Benchmark for C38H22 (P21/c)

### Volume
| source | value | notes |
|---|---|---|
| PET-OMAD-S+D3(BJ) (machine-learned potential) | 9.91 Å³/atom | calculated |
| rVV10 | 10.27 Å³/atom | calculated |
| r2SCAN+D4 | 10.3 Å³/atom | calculated |
| r2SCAN+D3(BJ) | 10.2 Å³/atom | calculated |
| PET-OMat-S+D3(BJ) (machine-learned potential) | 10.45 Å³/atom | calculated |
| PET-MAD-S 1.6+D3(BJ) (machine-learned potential) | 10.42 Å³/atom | calculated |
| HSE06+D3 | 10.53 Å³/atom | calculated |
| experiment | 10.64 Å³/atom | 173 K, diffraction |